- WZ indium monophosphide, +1.5% uniaxial strain along [0001]: revPBE average electron effective mass 0.03 m₀ [experimental value: InP (P63mc): electron mass 0.078 m_e (nanostructure, along c, magneto-photoluminescence up to 29 T)]
- trigonal MgCd$_2$SSe$_2$ [P$\bar{3}$m1]: DFT (PBE) B$_0$ 65 GPa
- orthorhombic Hf$_3$Si$_3$N$_8$ [Imm2]: HSE06@PBE theoretical direct gap E$_g$,dir 3.361 eV
- Cu2AlGaO4 [P-3m1]: DFT (PBE) B$_0$ 163 GPa